Computed values

ilmenite potassium metaantimonate
functional: r²SCANh
magnetic moment: 0.00 μB/atom

BaRhO3 [P63/mmc]
functional: GGA-PBE
magnetic moment: 0.00 μB/atom

CuBaSb2 [I4/mmm]
functional: GGA-PBE
density: 6.29 g/cm³
energy above competing phases: 52 meV/atom
cohesive energy: 3.22 eV/atom
states at Fermi level: 0.58 per eV per atom

K2NiF4-type distrontium titanate, (001)-oriented surface
functional: r²SCAN
surface energy: 0.76 J/m2

V4C3 [R-3m]
functional: r²SCAN
shear modulus: 166 GPa
Young's modulus: 413 GPa

Al2AgCl7 [C2]
functional: r²SCAN+rVV10
formation energy: -1.56 eV/atom

BeF2 [P42/mmc]
functional: GGA-PBE
formation energy: -3.19 eV/atom
experimental value: BeF2 (P3121): formation enthalpy = -1027 kJ/mol (298 K, Kubaschewski thermochemical tables)

Co16Re6Si7 [Fm-3m]
functional: r²SCAN
remark: the magnetic order is undecided
magnetic moment: 0.57 μB/atom

dirhenium pentoxide (Re2O5) [C2/c]
functional: GGA-PBE
shear modulus: 103 GPa
Young's modulus: 256 GPa

Zr3O [Im-3]
functional: GGA-PBE
density: 6.41 g/cm³
energy above competing phases: 226 meV/atom
cohesive energy: 6.59 eV/atom
states at Fermi level: 1.16 per eV per atom

Ir3Al3Ge4 [Im-3m]
functional: GGA-PBE
magnetic moment: 0.00 μB/atom

Eu2GaTaO6 [P21/c]
functional: GGA-PBE
largest atomic moment: 6.62 μB
magnetisation: 0.00 T
lead of parallel spins over the best other order: 0.0 meV per magnetic atom

TiThSr2O6 [P21/c]
functional: r²SCAN
calculated band gap: 3.47 eV

platinic bromide (PtBr4) [I41/a]
functional: HSE06 with spin-orbit coupling
excess of the least direct gap over the band gap with spin-orbit coupling in HSE06: 0.00 eV

CrMnLiO4 [Imma], element: Li
functional: PBEsol+U+V (each end's U and V by linear response)
mean voltage for removing all the Li, by PBEsol+U+V: 5.34 V

InCdS2Cl [Pmmn], no spin
functional: rev-vdW-DF2
volume: 23.2 Å³/atom